## W3MoGeSi7 (Imm2)
PET-OMat-S (machine-learned potential) results
bulk modulus B_0: 205 GPa

## Cd2AsI (R3m), on the lattice of Cd2AsBr
SevenNet-l3i5+D3(BJ) (machine-learned potential) results
bulk modulus B_0: 38 GPa

## α-WO3 (#129)
MACE-MPA-0 (machine-learned potential) results
bulk modulus B_0: 174 GPa
experiment: WO3 (P21/c): bulk modulus 27 GPa

## ordered InSe0.5S0.5 (#187)
PET-MAD-S 1.6+D3(BJ) (machine-learned potential) results
bulk modulus B_0: 31 GPa

## In3PAs2 (I-4m2)
SevenNet-l3i5 (machine-learned potential) results
bulk modulus B_0: 50 GPa

## InTe (P63/mmc)
PBE+D3(BJ) results
bulk modulus B_0: 45 GPa
experiment: InTe (I4/mcm): bulk modulus 28.7 GPa (high-pressure diffraction)

## ordered Ge0.9Si0.1 (#119)
DFT-LDA results
bulk modulus B_0: 75 GPa

## HgZn3S3Se (P3m1)
MACE-MPA-0 (machine-learned potential) results
bulk modulus B_0: 60 GPa

## MgZn5Se3Te3 (P3m1)
DFT (PBEsol) results
bulk modulus B_0: 53 GPa

## SrMnPb2 (#139)
MACE-MPA-0 (machine-learned potential) results
remark: not the ground state
bulk modulus B_0: 24 GPa

## Re (Fm-3m)
EAM (force field) results
bulk modulus B_0: 372 GPa
experiment: Re (P63/mmc): bulk modulus 372 GPa (300 K)

## TiP (#225)
DFT (PBEsol) results
bulk modulus B_0: 149 GPa

## FeSi-type MnSi
DFT (PBE) results
bulk modulus B_0: 207 GPa
experiment: bulk modulus 164 GPa

## ordered AlSe0.625S0.375 (#8)
PET-OMat-S+D3(BJ) (machine-learned potential) results
bulk modulus B_0: 29 GPa

## Pb4S3Se (P2/c)
SevenNet-l3i5 (machine-learned potential) results
bulk modulus B_0: 51 GPa

## YP (#216)
PET-MAD-S 1.6 (machine-learned potential) results
bulk modulus B_0: 58 GPa